DFT results

Task: estimate the BLYP result for BiTeI (space group P3m1) (remark: it relaxed far from the starting structure).
Answer: total (electronic + ionic) dielectric constant 18.1

Q: What does RPBE give for wurtzite CdS (space group P63mc)?
A: The total (electronic + ionic) dielectric constant is 10.4.
Experimentally, CdS (P63mc) has a static permittivity of 10.

Task: estimate the revPBE result for α-Al2O3.
Answer: total (electronic + ionic) dielectric constant 11.3
When it is measured, the static permittivity is 9.7 (96% alumina ceramic).

Q: What does PBE0 give for Ba2EuO6Sb (space group Fm-3m)?
A: The total (electronic + ionic) dielectric constant is 22.9.
Experiment gives it a static permittivity of 16.3 (at 1 MHz).

Q: What does HSEsol give for AlO3Pr (space group R-3c)?
A: The total (electronic + ionic) dielectric constant is 22.0.
In experiments on it, the static permittivity is 23.2 (ceramic, at 10 GHz).

Q: What does revPBE give for BaCuO5Y2 (space group Pnma)?
A: The total (electronic + ionic) dielectric constant is 24.7.
In the lab, BaCuO5Y2 (Pnma) shows a static permittivity of 8.3 (ceramic, microwave frequency, cold isostatically pressed).

Task: estimate the PBE0 result for 1:2 ordered perovskite Ba3MgNb2O9.
Answer: total (electronic + ionic) dielectric constant 41.4
Experiment gives Ba3MgNb2O9 (P-3m1) a static permittivity of 32 (microwave measurement).

Q: What does PBE0 give for diopside (CaMgO6Si2) (space group C2/c)?
A: The total (electronic + ionic) dielectric constant is 8.1.
When it is measured, the static permittivity is 10 (diopside).